Computed values

formula & symmetry & case & method & computed band gap [eV] & experimental value \\
\hline
trigonal KNa2Nb3O9 (potassium sodium niobium oxide) & P3c1 & - & hybrid DFT (HSE06) & 3.9 & - \\
K3CuO & Pm-3m & - & hybrid DFT (HSE06) & 1.5 & - \\
monoclinic Na2MgSiS4 & Pc & - & hybrid DFT (HSE06) & 4.5 & - \\
BiSeBr & P3m1 & - & an optimally tuned hybrid with spin-orbit coupling & 1.1 & BiSeBr (Pnma): optical gap 1.54 eV (light polarised E perpendicular to c) \\
trigonal LiSbP2Se6 & P-31c & - & G0W0 with spin-orbit coupling & 2.0 & - \\
orthorhombic Pd-Ag-Pb-Bi compound PdAgPb2Bi2 & F222 & - & DFT (r2SCAN) & 0.0 & - \\
orthorhombic LaB2C6 & Pmmm & - & DFT (r2SCAN) & 0.0 & - \\
cubic Rb2TlSbBr6 & Fm-3m & - & hybrid DFT (HSE06) & 1.7 & - \\
monoclinic GeWO4 & P2/c & - & hybrid DFT (HSE06) & 3.0 & - \\
RaCd2As2 & I4/mmm & start: HSE06 & GW (G0W0@HSE06) & 0.8 & - \\
orthorhombic NaOH·2H2O & Pmm2 & - & r²SCAN+rVV10 & 4.9 & - \\
orthorhombic Tl2PtBr4 (thallium platinum bromide) & Cmmm & - & hybrid DFT (HSE06) & 2.3 & - \\
PbS & I41/amd & - & hybrid DFT (HSE06) & 1.7 & PbS (phase not stated): band gap 0.41 eV (direct, bulk) \\
Cd2P2Se6 & R-3 & - & hybrid DFT (HSE06) & 2.1 & band gap 2.29 eV \\
orthorhombic Na3GaP2 (sodium gallium phosphide) & Ibam & - & hybrid DFT (HSE06) & 1.8 & - \\
Cs4RbAu2Cl3 & Amm2 & - & hybrid DFT (HSE06) & 1.8 & - \\
LiAuS & Fddd & - & hybrid DFT (HSE06) & 2.2 & - \\
orthorhombic GeS2 & Pmc2_1 & - & hybrid DFT (HSE06) & 2.5 & GeS2 (amorphous): optical gap 3.2 eV (298 K, approximate) \\
orthorhombic CaHfS3 (calcium hafnium sulfide) & Cmcm & - & DD-r²SCANH with spin-orbit coupling & 1.6 & - \\
LaTh3C3N & Pm-3m & - & DFT (PBE) & 0.0 & - \\
cubic Cs2KSb (cesium potassium antimonide) & F-43m & - & hybrid DFT (HSE06) & 1.4 & - \\
rhombohedral ScNbN2 (scandium niobium nitride) & R3m & - & DFT (r2SCAN) & 0.2 & - \\
tetragonal SrAcAlO4 (strontium actinium aluminum oxide) & I4mm & - & DFT (PBEsol) & 3.1 & - \\
orthorhombic CuVO2F2 & Cmcm & - & hybrid DFT (HSE06) & 0.7 & - \\
trigonal SrMgBiH (strontium magnesium bismuth hydride) & P-3m1 & - & hybrid DFT (HSE06) & 1.4 & - \\
Sb2O2(CO3) & Cc & - & G0W0 with spin-orbit coupling & 5.5 & - \\
tetragonal Li2HgSiTe4 & I-42m & - & hybrid DFT (HSE06) & 1.6 & - \\
rhombohedral Ca3O(OH)4 & R-3m & - & r²SCAN+rVV10 & 4.6 & - \\
YCr2Se4 & C2/m & - & hybrid DFT (HSE06) & 0.0 & - \\
hexagonal Li3ZrB4H & P-6m2 & - & DFT (r2SCAN) & 0.0 & - \\
monoclinic NaLiCu2Te2 (sodium lithium copper telluride) & P2_1/m & - & hybrid DFT (HSE06) & 1.9 & - \\
tetragonal PbAl2S4 (lead aluminum sulfide) & I422 & - & hybrid DFT (HSE06) & 3.0 & - \\